{"formula": "HfTi3Si2C6", "sg": "P3m1", "xc": "r²SCAN-L", "volume [Å³/atom]": 13}
{"formula": "ordered K₀.₂₅Na₀.₇₅CN", "sg": "Fmm2", "xc": "DFT-HSE06", "remark": "doubtful: it includes the strain energy of another functional's geometry", "energy of mixing from NaCN and KCN in the Pmmn structure [meV/atom]": 9.073}
{"formula": "Ti₃Pt₂PdGa₂Al", "sg": "Amm2", "xc": "AM05", "remark": "doubtful: it includes the strain energy of another functional's geometry", "energy of formation [eV/atom]": -0.8}
{"formula": "Y₂ScCu₂AgO₆", "sg": "C2", "xc": "DFT-PBEsol", "volume [Å³/atom]": 15}
{"formula": "RuIn₃", "sg": "P4₂/mnm", "case": "+2% isotropic strain within the (110) plane", "xc": "DFT-r2SCAN", "strain normal to the (110) plane [%]": -1.278}
{"formula": "Ru2GeSn", "sg": "P4/mmm", "xc": "DFT (LDA)", "energy of formation [eV/atom]": -0.1}
{"formula": "PtAu₃", "sg": "P4/mmm", "xc": "DFT-r2SCAN", "bulk modulus [GPa]": 178}
{"formula": "K₂SCl₆", "sg": "Fm-3m", "xc": "PET-MAD-S 1.6 (machine-learned potential)", "lowest optical phonon at the zone centre (negative if imaginary) [cm⁻¹]": 27.93}
{"formula": "antiperovskite Sr₃SnO", "case": "-1.6% axial strain in the [001] direction", "xc": "PBEsol+D3", "theoretical band gap [eV]": 0.0}
{"formula": "HfSnPt2Se8", "sg": "P2/m", "xc": "r²SCAN+D3(BJ)", "remark": "without LO-TO splitting", "top optical phonon [cm-1]": 242}
{"formula": "NbRu7", "sg": "Cmm2", "xc": "DFT-HSE06", "volume [Å³/atom]": 14}
{"formula": "Nb₂PdSi₂", "sg": "Immm", "case": "-0.75% axial strain in the [100] direction", "xc": "r²SCAN+rVV10", "volume [Å³/atom]": 15}
{"formula": "FeB-type titanium monosilicide", "case": "+1.6% isotropic strain within the (100) plane", "xc": "DFT-HSE06", "remark": "without LO-TO splitting", "top optical phonon [cm-1]": 455}
{"formula": "B₂CS", "sg": "I-42d", "xc": "DFT-PBEsol", "lowest optical phonon at the zone centre (negative if imaginary) [cm⁻¹]": 387.5}
{"formula": "Au₅Pd", "sg": "R32", "xc": "DFT-r2SCAN", "density [g/cm³]": 17.67, "mean distance to the nearest neighbour [Å]": 2.855, "lattice constant a [Å]": 4.952, "lattice constant c [Å]": 14.49, "mean distance from the Au site to its 12 nearest neighbours [Å]": 2.892}
{"formula": "ordered KBa₀.₅Sr₀.₅Sb", "sg": "P-4m2", "xc": "SevenNet-l3i5 (machine-learned potential)", "volume [Å³/atom]": 46}
{"formula": "PdSiGe", "sg": "Pmn21", "xc": "PET-OMat-S (machine-learned potential)", "lowest optical phonon at the zone centre (negative if imaginary) [cm⁻¹]": 55.65}
{"formula": "In₅Al₂As₄Sb₃", "sg": "R3m", "xc": "DFT-r2SCAN", "lattice constant a [Å]": 4.372, "lattice constant c [Å]": 75.16, "density [g/cm³]": 5.177, "mean distance to the nearest neighbour [Å]": 2.634}
{"formula": "Be₃Hg₂SSe₄", "sg": "R3m", "xc": "DFT-HSE06", "theoretical band gap [eV]": 0.8}
{"formula": "1T-platinum disulfide", "sg": "P-3m1", "measured": "volume = 18.26 Å³/atom (diffraction)", "xc": "rVV10", "volume [Å³/atom]": 19}
{"formula": "ReIr₅", "sg": "Cmmm", "case": "(001) biaxial strain, ε_∥ = +3%, ε_⊥ = 0", "xc": "OFR2", "density of states within about 0.2 eV of the Fermi level [states/eV per atom]": 0.843, "energy relative to the unstrained cell [meV/atom]": 64.03, "mean in-plane stress, positive in tension [GPa]": 22.48}
{"formula": "TiClI₃", "sg": "P6₃mc", "case": "under 6 GPa", "xc": "optB88-vdW", "remark": "without LO-TO splitting", "top optical phonon [cm-1]": 468}
{"formula": "CoPtSi₄", "sg": "R-3m", "xc": "r²SCAN+SOC", "density of states within about 0.2 eV of the Fermi level [states/eV per atom]": 0.182}
{"formula": "TlHI₂", "sg": "I4/mcm", "xc": "rVV10", "theoretical band gap [eV]": 1.7}